[rMS-RPBEl] Ge₂Mn₂Tm in I4/mmm, no. 139, ε_biax = -1.5% in the (110) plane: net magnetic moment μ = 1.17 Bohr magnetons per atom
[BEEF-vdW] In2VF6 in C2/m, spins alternating (010) planes: net magnetic moment μ = 0.00 Bohr magnetons per atom
[PET-OMAD-S (machine-learned potential)] Se₈Sn₃Ti, two-dimensional (2D) nanosheet, εyy = +1.5%, other strain components zero, y in-plane and ⊥ shortest lattice vector: strain energy Es = 1.562 meV atom⁻¹, in-plane uniaxial stress (+ tensile, − compressive) = 0.811 N/m
[DFT (LDA)] β-Zr in Im3̄m, no. 229: average DOS within approximately ±0.2 eV of the Fermi level = 1.837 states/eV per atom, average Fermi velocity = 4.029 10⁵ m/s
[hybrid DFT (HSE06)] Sc6ZrTi in Pmm2: net magnetic moment μ = 0.46 Bohr magnetons per atom
[CHGNet 0.3.0 (machine-learned potential)] CCaO₃ in R32, no. 155: V/N = 12.9 Å^3/atom; vs lab value: CCaO3 (R-3c): volume 12.14 Å³/atom (diffraction)
[DFT (r2SCAN)] AgAlCd₂Se₄ in I4̄2m, no. 121 (remark: doubtful): hole effective mass mh* harmonically averaged over directions = 0.462 m0
[DFT (r2SCAN)] ordered PbMgSe₀.₅Te₁.₅ in P4̄m2, no. 115: hole effective mass mh* harmonically averaged over directions = 0.656 m0